Computed values

Al4Cu3Ag3La2 (space group Amm2, no. 38) by r2SCAN → atomic volume 19 A^3/atom
cubic lead titanate (space group Pm-3m, no. 221), starting symmetry: Pmmm by PBEsol → atomic volume 12 A^3/atom; vs experiment: PbTiO3 (P4mm): volume = 12.63 Å³/atom (diffraction)
ordered In0.5Ga1.5O3 (space group Cm, no. 8), uniaxial [100] strain of -2% by PET-OMat-S+D3(BJ) (machine-learned potential) → atomic volume 12 A^3/atom
PtIrTi2Si4 (space group Pm, no. 6) by PET-MAD-S 1.6 (machine-learned potential) → atomic volume 15 A^3/atom
BiSbS3 (space group Cm, no. 8) by PBE+D3(BJ) → atomic volume 24 A^3/atom
tetragonal WSi2 (space group I4/mmm), -2% biaxial strain in the (001) plane by PBEsol → atomic volume 13 A^3/atom; vs experiment: unstrained WSi2 (I4/mmm): volume = 13.48 Å³/atom (diffraction)
HgCd5Se2Te4 (space group P3m1, no. 156) by PBE → atomic volume 34 A^3/atom
α-silicon nitride, uniaxial [1-100] strain of -2% by SevenNet-0 (machine-learned potential) → atomic volume 11 A^3/atom; vs experiment: unstrained Si3N4 (P31c): volume = 10.49 Å³/atom (diffraction)
ordered Ge0.5Si0.5O2 (space group Cmmm, no. 65), uniaxial [001] strain of +2.4% by PBEsol → atomic volume 9 A^3/atom
ordered Sr0.5Ba0.5RuO3 (space group P4/mmm, no. 123), -0.5% (001) biaxial strain by MACE-MPA-0 (machine-learned potential) → atomic volume 13 A^3/atom
low quartz (silica) by r2SCAN → atomic volume 13 A^3/atom; vs experiment: volume = 12.58 Å³/atom (298 K, diffraction)
Al4PAsSb2 (space group Cm), +2% biaxial strain in the (100) plane by PBEsol → atomic volume 26 A^3/atom
Ti3NiSi4 (space group Pm) by PBE → atomic volume 14 A^3/atom
ordered SnS0.4Se0.6 (space group Immm, no. 71), pressurized to 0.5 GPa by PBEsol → atomic volume 25 A^3/atom
chalcopyrite copper indium sulfide by PBE → atomic volume 22 A^3/atom; vs experiment: volume = 21.22 Å³/atom (diffraction)
antiperovskite Na3OCl, +1% (111) biaxial strain by PBEsol → atomic volume 18 A^3/atom; vs experiment: unstrained Na3OCl (Pm-3m): volume = 18.18 Å³/atom (diffraction)
AlIn2P3 (space group P3m1, no. 156), -1% (11-20) biaxial strain by PET-OMat-S (machine-learned potential) → atomic volume 24 A^3/atom
ordered AlAs0.75Sb0.25 (space group R3m, no. 160), pressurized to 2 GPa by SevenNet-0 (machine-learned potential) → atomic volume 24 A^3/atom
TiMoN2 (space group P-6m2), +2% biaxial strain in the (0001) plane by PBEsol → atomic volume 10 A^3/atom
GaInNAs (space group R3m, no. 160), +2.4% (0001) biaxial strain by r2SCAN → atomic volume 20 A^3/atom
CuAgCl2 (space group P3m1, no. 156) by MACE-MPA-0+D3(BJ) (machine-learned potential) → atomic volume 22 A^3/atom
wurtzite InN (space group P63mc), -1% uniaxial strain along [0001] by GFN1-xTB (tight binding) → atomic volume 17 A^3/atom; vs experiment: unstrained InN (P63mc): volume = 15.39 Å³/atom (diffraction)
zinc blende ZnS (space group F-43m, no. 216) by PET-OMAD-S+D3(BJ) (machine-learned potential) → atomic volume 19 A^3/atom; vs experiment: volume = 20.51 Å³/atom (diffraction)
ordered Hf0.5Ti0.5O2 (space group Pmn21, no. 31), -2.4% (010) biaxial strain by MACE-MPA-0 (machine-learned potential) → atomic volume 19 A^3/atom
ordered Ge0.75Sn0.25Se0.875Te0.125 (space group Pm, no. 6) by PET-OMAD-S (machine-learned potential) → atomic volume 24 A^3/atom
Ti2BiKO6 (space group P4/mmm, no. 123) by r2SCAN → atomic volume 12 A^3/atom
Sn3PbBa2O9 (space group P4/mmm, no. 123), uniaxial [100] strain of +2% by PBE → atomic volume 15 A^3/atom
rock salt lanthanum nitride by PBEsol → atomic volume 18 A^3/atom; vs experiment: volume = 18.62 Å³/atom (diffraction)
ordered InP0.25As0.75 (space group P-43m, no. 215), uniaxial [111] strain of -0.8% by PET-OMAD-S (machine-learned potential) → atomic volume 27 A^3/atom
GeO (space group Cmc21), at 4 GPa by LDA → atomic volume 13 A^3/atom
Mo2W3Nb (space group Amm2, no. 38) by PET-MAD-S 1.6 (machine-learned potential) → atomic volume 16 A^3/atom
In4PAs2Sb (space group Pm) by PBE → atomic volume 30 A^3/atom